{"compound": "Cd₅ZnSSe₅", "space_group": "R3, #146", "system": "-0.5% biaxial strain in the (0001) plane", "method": "MGGAC", "calculated min. direct gap [eV]": 2.010}
{"compound": "diindium selenide", "space_group": "P3̄m1, #164", "system": "-1% biaxial strain in the (11-20) plane", "method": "optB86b-vdW", "calculated energy band gap [eV]": 0.0}
{"compound": "hexagonal zinc metatitanate", "system": "+2.25% uniaxial strain along [0001]", "method": "DFT (r2SCAN)", "remark": "without LO-TO splitting", "ω_max(Γ) [cm⁻¹]": 702}
{"compound": "Pb3SnS3Se", "space_group": "R3m", "method": "PET-MAD-S 1.6 (machine-learned potential)", "E_form [eV atom⁻¹]": -0.6}
{"compound": "AgCuCdSiTe₄", "space_group": "I4̄, #82", "system": "-1% biaxial strain in the (110) plane", "method": "SevenNet-l3i5 (machine-learned potential)", "remark": "without LO-TO splitting", "ω_max(Γ) [cm⁻¹]": 327}
{"compound": "ordered Al₀.₂₅Ga₀.₇₅N", "space_group": "P4̄3m, #215", "method": "DFT-PBEsol", "arithmetic mean of the Voigt and Reuss shear moduli [GPa]": 108.9, "VRH Young's modulus [GPa]": 274.7, "highest Γ-point phonon frequency of the simulation cell [cm⁻¹]": 692.5, "mixing enthalpy with respect to F4̄3m GaN and F4̄3m AlN [meV atom⁻¹]": 1.432, "Hill-averaged Poisson ratio": 0.261, "empirical-model Hv [GPa]": 16.44}
{"compound": "barium tin oxide", "space_group": "R3̄, #148", "experiment": "BaSnO3 (Pm-3m): volume 13.87 Å³/atom (diffraction)", "method": "DFT-PBEsol", "cell volume per atom [Å3/atom]": 16}
{"compound": "Fe₂Co", "space_group": "I4/mmm, #139", "method": "HISS", "cell volume per atom [Å3/atom]": 12}
{"compound": "ordered GeSe₀.₅Te₀.₅", "space_group": "R3m, #160", "system": "+1.5% uniaxial strain along [1-100]", "method": "r²SCAN+rVV10", "cell volume per atom [Å3/atom]": 27}
{"compound": "Ag2HgSnS4", "space_group": "I-42m", "method": "DFT-PBEsol", "stiffness matrix element C44 [GPa]": 22.17, "Hill-averaged Poisson ratio": 0.386, "longitudinal sound speed in the polycrystalline material [km/s]": 3.783, "transverse acoustic velocity vT in polycrystalline form [km/s]": 1.632, "Debye temperature from elastic wave velocities [K]": 190.6}
{"compound": "gamma-titanium monoaluminide", "system": "-3% uniaxial strain along [001]", "method": "DFT-PBEsol", "remark": "without LO-TO splitting", "ω_max(Γ) [cm⁻¹]": 327}
{"compound": "BaAuSn", "space_group": "P63/mmc", "method": "DFT (r2SCAN)", "ab-plane electron-phonon resistivity at room temperature [μΩ cm]": 54.87, "ρc (phonon-limited, 300 K) [μΩ cm]": 524.5, "electron-phonon interaction constant lambda": 0.792, "average distance an electron travels between collisions at room temperature [nm]": 2.472}